First-principles data

Within HISS, a (100)-oriented surface of Y3Pt2Ni (No. 11) (10.9 Å thin film) (remark: doubtful: it includes the strain energy of another functional's geometry) is found to have a surface energy γ of 1.1 J m-2.
Within DSH, MgH4O2Br2 (C2/m) is found to have a calculated widest gap in the density of states around EF of 7.721 eV and a calculated ε(lowest unoccupied) − ε(highest occupied) of 7.721 eV.
Within PET-OMat-S (machine-learned potential), Pt(Sn)^0 in LuPtSn (No. 157) (27-atom supercell, elemental reference states) is found to have a formation energy E_f of 0.2 eV.
A (100)-oriented surface of Pd4CuSn (No. 12) (9.0 Å thin film) was studied in PBEsol (remark: doubtful), where its density of states within about 0.2 eV of the Fermi energy equals 0.415 states/eV per atom.
Within BEEF-vdW, Ga7P3As3Sb (No. 160) is found to have a calculated ε(lowest unoccupied) − ε(highest occupied) of 0.000 eV.
Within PBEsol, Va(Pd)^0 (next to 2 Al, 2 Hf and 8 Pd) in HfPd6Al (No. 123) (32-atom supercell, elemental reference states) is found to have a formation energy E_f of 2.0 eV.
Sb substituting for Si in Zr2Si (I4/mcm) (1 in 8) was studied in LDA (remark: doubtful: it includes the strain energy of another functional's geometry), where its ΔE_sub equals 0.7 eV.
Within mBEEF, a (110)-oriented surface of Heusler YPd2Sn (4.7 Å thin film) is found to have a vacuum work function of 3.4 eV.
Ge(Sc)^0 in La2Sc2Ge2N (No. 139) (35-atom supercell, elemental reference states) was studied in BLYP (remark: doubtful: it includes the strain energy of another functional's geometry), where its formation energy E_f equals 3.3 eV.
Pt substituting for Pd (site 2 of 3) in La2Pd4AuSb3 (C222) (1 in 12) was studied in HSE06, where its density of states within about 0.4 eV of the Fermi energy equals 0.319 states/eV per atom.
InAl3N2P2 (P3m1) was studied in PBEsol, where its lowest Γ-point phonon frequency excluding acoustic modes (imaginary reported as negative) equals 49.45 cm^-1.
Within HSE06, the (100) surface of Pb2FeTaO6 (I4/m) (8.4 Å film) (remark: not the ground state) is found to have a calculated energy gap of 2.6 eV.
AlBiO4 (No. 65) was studied in HSE06, where its calculated direct band gap equals 1.465 eV.
The (010) surface of Cs2AuCdO (P21/m) (4.9 Å film) was studied in HSE06, where its calculated direct band gap equals 1.571 eV.
A (100)-oriented surface of ordered In0.6Al0.4Sb (No. 44) (6.8 Å thin film) was studied in HSE06, where its CBM depth below vacuum equals 4.4 eV.
TiIrCoAl (No. 99) was studied in PBEsol, where its density of states within about 0.4 eV of the Fermi energy equals 0.774 states/eV per atom.
A (110)-oriented surface of TaMn2Ge (No. 225) (6.2 Å thin film) was studied in WC, where its net spin moment equals 1.2 μB/atom.
Va(Ag)^0 (site 6 of 6) in Pt5Ag6 (No. 8) (calculated in a cell of 33 atoms) was studied in PBEsol, where its density of states within about 0.4 eV of the Fermi energy equals 0.591 states/eV per atom.
Within mBEEF, the (11-20) surface of BaMgAuZn (R3m) (7.0 Å film) is found to have a vacuum work function of 3.1 eV.
A (100)-oriented surface of Ba2HoTaO6 (No. 87) (5.9 Å thin film) was studied in PBEsol, where its ionization potential (IP) equals 3.6 eV.
A (110)-oriented surface of Zr3Co2Ga4 (No. 12) (14.9 Å thin film) was studied in r2SCAN+rVV10 (remark: doubtful: it includes the strain energy of another functional's geometry), where its surface energy γ equals 2.2 J m-2.
Na2PtS2 (No. 71) was studied in r2SCAN+D3(BJ)-ATM, where its mh* (harmonic average over directions) equals 1.112 m₀.
A sheet of H3OBr (R3m) (2 layers) was studied in rVV10 (remark: doubtful), where its CBM depth below vacuum equals 3.3 eV.
A 2D sheet of h-BN (2-layer-thick film) was studied in rMGGAC, where its calculated direct band gap equals 5.873 eV. In experiments on BN (hexagonal (layered), P63/mmc), the smallest direct gap is 6.42 eV (film, 300 K, photocurrent excitation spectroscopy).
B(i)^0 in Ba2La4Sb3O2 (No. 139) (33-atom supercell, elemental reference states) was studied in r2SCAN+D3(BJ), where its formation energy E_f equals 1.7 eV.
A (100)-oriented surface of AgZnPO4 (No. 82) (7.7 Å thin film) was studied in PBEsol, where its ionization potential (IP) equals 6.9 eV.
Within HISS, a (100)-oriented surface of SrPdZnGa2 (No. 119) (6.6 Å thin film) is found to have a calculated energy gap of 0.0 eV.
In7P5As2 (No. 119) was studied in MVS, where its calculated widest gap in the density of states around EF equals 1.653 eV and its calculated ε(lowest unoccupied) − ε(highest occupied) equals 1.653 eV.
Within PBEsol, Zr2VSi2 (No. 127) (remark: without LO-TO splitting) is found to have a highest phonon wavenumber at q = 0 (without LO–TO splitting) of 450 cm^-1.
A (101)-oriented surface of Zr4CoGa (No. 124) (6.2 Å thin film) was studied in vdW-DF3-opt1, where its vacuum work function equals 3.9 eV.
Pd2AgTe4 (No. 227) was studied in PBEsol, where its density of states within about 0.4 eV of the Fermi energy equals 0.573 states/eV per atom.
ordered NiSe1.5S0.5 (No. 12) was studied in MS0 (remark: doubtful: it includes the strain energy of another functional's geometry), where its formation energy equals -0.3 eV atom⁻¹.